Computed values

| Crystal | Space group | Case | Theory | Volume [Å³ per atom] | experimental value |
|---|---|---|---|---|---|
| CdTi4P4S | I4/mmm | - | PBEsol | 18.5 | - |
| Sc3Al2N5 | R-3m | (11-20) plane strained biaxially by +1% | PBE | 10.5 | - |
| Ti3Mo3C4Si2 | P3m1 | - | PBEsol | 11.7 | - |
| Si5C3Ge2 | I-4m2 | P = 6 GPa | GFN1-xTB (tight binding) | 14.6 | - |
| SrCaTi2O6 | Cmmm | (001) plane strained biaxially by -2% | r²SCAN | 11.3 | - |
| B8N6PAs | Pmm2 | - | PET-MAD-S 1.6+D3(BJ) (machine-learned potential) | 11.0 | - |
| Ni4SiGe3 | Pm | +2% uniaxial strain along [010] | r²SCAN | 13.0 | - |
| ReSTe | R3m | - | PBE+D3(BJ) | 19.8 | ReSTe (F-43m): volume 21.19 Å³/atom (diffraction) |
| NdMn2Si2 | I4/mmm | uniaxial strain ε = +2.25% along [110] | PBEsol | 15.9 | unstrained NdMn2Si2 (I4/mmm): volume 16.73 Å³/atom (diffraction) |
| SrZrCo4As4 | C2/m | no spin | PBEsol | 15.2 | - |
| GeSi5N8 | Pm | +3% biaxial strain in the (010) plane | GFN1-xTB (tight binding) | 12.1 | - |
| SrPb3 | Pm-3m | - | MACE-MPA-0 (machine-learned potential) | 32.1 | SrPb3 (P4/mmm): volume 30.84 Å³/atom (diffraction) |
| MnTi2O4 spinel | - | uniaxial strain ε = +1% along [110] | CHGNet 0.3.0 (machine-learned potential) | 11.6 | - |
| Ge5S2Se3 | C2/m | - | MACE-MPA-0 (machine-learned potential) | 21.7 | - |
| HfCo6Ge4Si2 | P-6m2 | - | MACE-MPA-0 (machine-learned potential) | 12.9 | - |
| HfZr3S8 | P1 | - | SevenNet-l3i5 (machine-learned potential) | 20.2 | - |